First-principles data

SevenNet-0 (machine-learned potential) gives a neutral Ga vacancy (5-fold site) in NdGa6 (space group P4/nbm) (28-atom cell, Ga-rich) an E_form of 0.01 eV. DFT-PBEsol predicts that MgHg2Hf3Ti3Ag3 (space group Cmm2, No. 35) has an average DOS within approximately ±0.4 eV of the Fermi level of 0.639 states/eV per atom, a Hill shear modulus of 44.86 GPa, a polycrystalline Young's modulus (Hill) of 118.2 GPa, a highest Γ-point phonon frequency of the simulation cell of 255.1 1/cm, a ΔH_mix relative to MgHfTiAg (P4mm) and HgHfTiAg (P4mm) of -24.88 meV per atom and a Poisson's ratio (Hill) of 0.318. rVV10 gives Ge14Sb2Se19 (space group R3, No. 146) (two widely spaced dopants) a d_min(Sb–Sb) of 4.955 Å. Experimentally, bulk AgAlSe2 (I-42d) has a band gap of 2.7 eV (powder, diffuse reflectance). DFT-HSE06 gives the (101) surface plane of AgAlSe2 (space group P42/m, No. 84) (8.6 Å thick film) a calculated direct gap Eg,dir of 3.534 eV.